First-principles data

According to r²SCAN, ordered Cs0.5K0.5MgF3 (Fm-3m, no. 225) has a modulus of volume elasticity of 75 GPa, a G of 46 GPa and an E-modulus of 116 GPa. At the r²SCAN level, CsO9Os3 (P6/mmm, no. 191) shows a modulus of volume elasticity of 202 GPa, a G of 111 GPa and an E-modulus of 282 GPa. At the r²SCAN level, Ag2AsCuS4 (Pmn21, no. 31) shows a modulus of volume elasticity of 62 GPa, a G of 19 GPa and an E-modulus of 52 GPa. According to r2SCAN+rVV10, AgKMgTe2 (P3m1, no. 156) has a modulus of volume elasticity of 28 GPa, a G of 13 GPa and an E-modulus of 34 GPa. According to r²SCAN, LBO (B3LiO5) (Pna21, no. 33) has a modulus of volume elasticity of 88 GPa, a G of 49 GPa and an E-modulus of 125 GPa. According to r2SCAN+rVV10, sodalite (Al3ClNa4O12Si3) has a modulus of volume elasticity of 61 GPa, a G of 30 GPa and an E-modulus of 77 GPa. In the lab, it shows a bulk modulus of 52 GPa (sodalite, single crystal, isothermal, pressure derivative assumed 4, static compression). At the r2SCAN+rVV10 level, Cl6Eu2Sn (P-62m, no. 189) shows a modulus of volume elasticity of 48 GPa, a G of 19 GPa and an E-modulus of 50 GPa. At the r²SCAN level, RbAu (I41/amd) shows a modulus of volume elasticity of 23 GPa, a G of 9 GPa and an E-modulus of 24 GPa. At the r²SCAN level, Li2S (P4/nmm) shows a modulus of volume elasticity of 40 GPa, a G of 22 GPa and an E-modulus of 56 GPa. Experiment gives Li2S (Fm-3m) a bulk modulus of 41 GPa. At the r2SCAN+rVV10 level, Ba(BH4)Br (R3m) shows a modulus of volume elasticity of 23 GPa, a G of 9 GPa and an E-modulus of 25 GPa. At the r2SCAN+rVV10 level, Ba2K2Pt (P3m1, no. 156) shows a modulus of volume elasticity of 9 GPa, a G of 3 GPa and an E-modulus of 9 GPa. At the r²SCAN level, O5RaTe2 (P212121, no. 19) shows a modulus of volume elasticity of 35 GPa, a G of 17 GPa and an E-modulus of 44 GPa. At the r2SCAN+rVV10 level, Ba3BiN (R3m, no. 160) shows a modulus of volume elasticity of 36 GPa, a G of 13 GPa and an E-modulus of 36 GPa. At the r²SCAN level, NbW3 (Fm-3m, no. 225) shows a modulus of volume elasticity of 285 GPa, a G of 125 GPa and an E-modulus of 327 GPa. At the r2SCAN+rVV10 level, Na2Be3Al2F14 (P21) shows a modulus of volume elasticity of 27 GPa, a G of 31 GPa and an E-modulus of 68 GPa. At the r²SCAN level, YNiSi (P-6m2) shows a modulus of volume elasticity of 112 GPa, a G of 43 GPa and an E-modulus of 114 GPa.